Crystal & Symmetry & System & measured & Functional & Remark & Result \\
\hline
U2Mn3Si & P63/mmc & - & - & DFT-PBEsol & doubtful & average volume per atom 14.2 A^3/atom \\
monoclinic Rb₂Ge₃Te₅ & C2/m & - & - & DFT-r2SCAN & - & unit-cell parameter a 16.97 angstrom; b 4.346 angstrom; length of lattice vector c 11.33 angstrom; density ρ 4.671 g cm⁻³; avg. NN distance r_NN 2.917 angstrom; lattice parameter β (conventional cell) 119.1 deg \\
tetragonal Ba₂MnSO₆ & P4/mmm & - & - & MACE-MPA-0 (machine-learned potential) & not the ground state & VRH shear modulus G 73.89 GPa; Hill Young's modulus E_H 180.3 GPa; C11 195.8 GPa; C12 76.27 GPa; C13 66.26 GPa; C33 163.4 GPa \\
trigonal Ge₃SSe₃Te₂ & P3m1 & (0001) biaxial strain, ε = -1.2% & - & rev-vdW-DF2 & doubtful & energy relative to the unstrained structure 1.875 meV per atom \\
awaruite (Ni₃Fe) & - & (111) biaxial strain, ε = +1.5% & unstrained Ni3Fe (Pm-3m): ordered moment = 3 μB (for Fe, ordered alloy, approximate value, neutron scattering) & DFT-HSE06 & - & electronic DOS in a window of about ±0.2 eV centered on the Fermi energy 0.166 states/eV per atom; spin polarization around the Fermi energy 59.86 %; maximum site-projected spin moment 3.573 Bohr magnetons; energy relative to the unstrained structure 6.557 meV per atom; avg. in-plane stress (+ = tension) 5.926 GPa \\
SnAu & R-3m & - & SnAu (P63/mmc): volume = 22.35 Å³/atom (diffraction) & PET-OMat-S (machine-learned potential) & - & average volume per atom 23.7 A^3/atom \\
tetragonal Nb₃ZnIn₂ & P4/mmm & - & - & DFT-PBEsol & - & average volume per atom 17.8 A^3/atom \\
B2 VRu & Pm3̄m & under an applied pressure of 4 GPa & VRu (Pm-3m) at ambient pressure: volume = 13.37 Å³/atom (diffraction) & MS-PBEl & - & average volume per atom 13.2 A^3/atom \\
orthorhombic ScFeSi & Pnma & - & - & PET-OMat-S (machine-learned potential) & - & average volume per atom 14.7 A^3/atom \\
orthorhombic Sc₄TiSe₃ & Cmmm & - & - & MS2 & not the ground state & calculated band gap 0.00 eV \\
Co3AlCu3 & Imm2 & - & - & DFT-PBEsol & - & E_form 0.04 eV/atom \\
cubic terbium monotelluride & Fm3̄m & (110) biaxial strain, ε = +1% & - & LDA (VWN) & - & electronic DOS in a window of about ±0.2 eV centered on the Fermi energy 7.692 states/eV per atom; average electron speed at the Fermi level 0.446 10⁵ m/s; spin polarization around the Fermi energy -94.67 %; maximum site-projected spin moment 5.595 Bohr magnetons \\
KSbI4 & C2/m & +1.5% biaxial strain in the (100) plane & - & GLLB-SC & - & calculated direct band gap 2.642 eV \\
monoclinic CrPd₃Au & C2/c & spin-restricted & - & DFT-PBEsol & - & average volume per atom 14.3 A^3/atom \\
trigonal ordered SnS₀.₂Se₁.₈ & P3m1 & - & - & DFT (LDA) & - & average electron effective mass 0.31 m0 \\
orthorhombic VNiAs & Pnma & +1% uniaxial strain parallel to [100] & - & PET-MAD-S 1.6 (machine-learned potential) & - & average volume per atom 12.8 A^3/atom \\